1. hexagonal NaNbO2 (P63/mmc, #194): HSE volume per atom 10.8 A^3/atom; vs lab value: volume 11.01 Å³/atom (diffraction)
2. tetragonal Al2GeN4Zn (I-42m, #121), Mg in an interstitial position (Mg_i): the study of a defect (r2SCAN, against HSE06's band edges, with one trapped carrier's self-interaction removed) energy of formation of the defect with the Fermi energy at the gap centre, in the growth limit that favours it 4.66 eV, formation energy of the interstitial with the Fermi level at midgap, referenced to the pure element 3.06 eV